{"formula": "tetragonal ScFe2Pt9", "sg": "P4/mmm", "case": "neutral platinum vacancy (V_Pt) (site 1 of 4), 24-atom cell, from the pure elements", "xc": "GGA-PBEsol", "remark": "not the ground state", "formation enthalpy [eV]": 2.0}
{"formula": "rhombohedral VTi3C3N(11-20) surface", "sg": "R3m", "case": "6.0 Å film", "xc": "LDA", "density of electronic states g(E) within roughly 0.2 eV on either side of the Fermi level [states/eV per atom]": 0.529}
{"formula": "tetragonal Zr5Se4", "sg": "I4/m", "xc": "PET-MAD-S 1.6 (machine-learned potential)", "remark": "without LO-TO splitting", "top zone-centre optical mode [cm-1]": 223}
{"formula": "BaCu2S2", "sg": "Pnma", "case": "(001) surface, 5.1 Å film", "xc": "HSE06", "electron affinity (EA) [eV]": 2.7}
{"formula": "rhombohedral Al5B2P2As5", "sg": "R3m", "case": "lead substitutional on aluminum (Pb_Al) (site 2 of 5), 1 in 15", "xc": "PBEsol+D3(BJ)", "remark": "doubtful: it includes the strain energy of another functional's geometry", "substitutional energy [eV]": 2.5}
{"formula": "tetragonal La2Ag3Zn4In", "sg": "P-4m2", "case": "neutral indium-on-silver antisite defect (In_Ag) (5-fold site), 30-atom cell", "xc": "PBEsol+D3(BJ)", "density of electronic states g(E) within roughly 0.4 eV on either side of the Fermi level [states/eV per atom]": 0.674}
{"formula": "CsRb3Cd2Sn2", "sg": "Pm", "case": "neutral Rb vacancy (site 1 of 3), 32-atom cell", "xc": "HSE06", "largest local spin magnetic moment μ_spin [μ_B]": 0.139}
{"formula": "In3Al3N4P2", "sg": "P1", "case": "neutral N vacancy (next to 1 Al), 24-atom cell, from the pure elements", "xc": "LAK", "remark": "doubtful: it includes the strain energy of another functional's geometry", "formation enthalpy [eV]": 2.8}
{"formula": "cubic NbSi", "sg": "P213", "xc": "r²SCAN", "density of electronic states g(E) within roughly 0.4 eV on either side of the Fermi level [states/eV per atom]": 0.451}
{"formula": "As2O3", "case": "silicon substitutional on arsenic (Si_As) (site 2 of 2) in a sheet, 1 in 8", "xc": "WC", "net μ_spin per cell [μ_B]": 1, "largest local spin magnetic moment μ_spin [μ_B]": 0.691}
{"formula": "ilmenite-type ZnTiO3", "sg": "R-3", "case": "iridium substitutional on titanium (Ir_Ti), 1 in 8", "xc": "AM05", "net μ_spin per cell [μ_B]": 0.998, "largest local spin magnetic moment μ_spin [μ_B]": 0.576}
{"formula": "orthorhombic GeSi5", "sg": "Pmm2", "case": "boron substitutional on silicon (B_Si) (site 3 of 7), 5% B", "xc": "GGA-PBEsol", "calculated energy gap between occupied and unoccupied states [eV]": 0.000}
{"formula": "Cu2ZrS3", "sg": "P21/m", "case": "sheet, 1 layer", "xc": "LDA", "calculated Eg (direct) [eV]": 0.699}
{"formula": "monoclinic TiMo2S3Se3", "sg": "Cm", "case": "isolated sheet, 2 layers", "xc": "r2SCAN+rVV10", "calculated Eg (direct) [eV]": 0.463}
{"formula": "orthorhombic InAlGa6Sb8", "sg": "Fmm2", "case": "far pair", "xc": "TPSSh", "remark": "doubtful: it includes the strain energy of another functional's geometry", "energy change ΔE on forming the pair from isolated defects [eV]": -0.001}
{"formula": "hexagonal Na3Ba3AsSb2(10-10) surface", "sg": "P-62m", "case": "7.2 Å film", "xc": "BEEF-vdW", "remark": "doubtful: it includes the strain energy of another functional's geometry", "surface energy [J m⁻²]": 0.6}
{"formula": "hexagonal TaNb2AlB8", "sg": "P6/mmm", "case": "vanadium substitutional on tantalum, 1 in 4", "xc": "HSE06", "density of electronic states g(E) within roughly 0.4 eV on either side of the Fermi level [states/eV per atom]": 0.224}
{"formula": "monoclinic In3Al2P5", "sg": "Cm", "case": "neutral aluminum-on-indium antisite defect (Al_In) (site 2 of 3), 30-atom cell", "xc": "GGA-PBEsol", "calculated width of the largest electronic gap close to EF [eV]": 1.486, "calculated energy gap between occupied and unoccupied states [eV]": 1.486, "experiment": "In3Al2P5 (alloy, P63mc): band gap 2.23 eV (nanostructure, 300 K, photoluminescence)"}
{"formula": "AgCd2GaSe4", "sg": "Fmm2", "xc": "GGA-PBEsol", "orientationally averaged effective hole mass (harmonic average) [mₑ]": 0.121}
{"formula": "monoclinic Cu4Pd3In3Sn2", "sg": "Cm", "xc": "r²SCAN", "remark": "doubtful: the cells may differ in a second way, such as a distortion that only some of them made, so their differences needn't come from the stated change", "a-axis length [Å]": 7.571, "unit-cell parameter b [Å]": 4.371, "c-axis length [Å]": 13.94}
{"formula": "ZrPd2Si2", "sg": "Cmc21", "xc": "rev-vdW-DF2", "density of electronic states g(E) within roughly 0.2 eV on either side of the Fermi level [states/eV per atom]": 0.392}
{"formula": "hexagonal Y8Ru", "sg": "P-62m", "xc": "r2SCAN+D3(BJ)-ATM+SOC", "density of electronic states g(E) within roughly 0.4 eV on either side of the Fermi level [states/eV per atom]": 1.214}
{"formula": "VTa2NbC4", "sg": "R-3m", "xc": "SG4", "density of electronic states g(E) within roughly 0.4 eV on either side of the Fermi level [states/eV per atom]": 0.382}
{"formula": "orthorhombic AgS2", "sg": "Fmmm", "case": "isolated sheet, 2 layers", "xc": "HSE06+D3(BJ)", "calculated Eg (direct) [eV]": 1.095}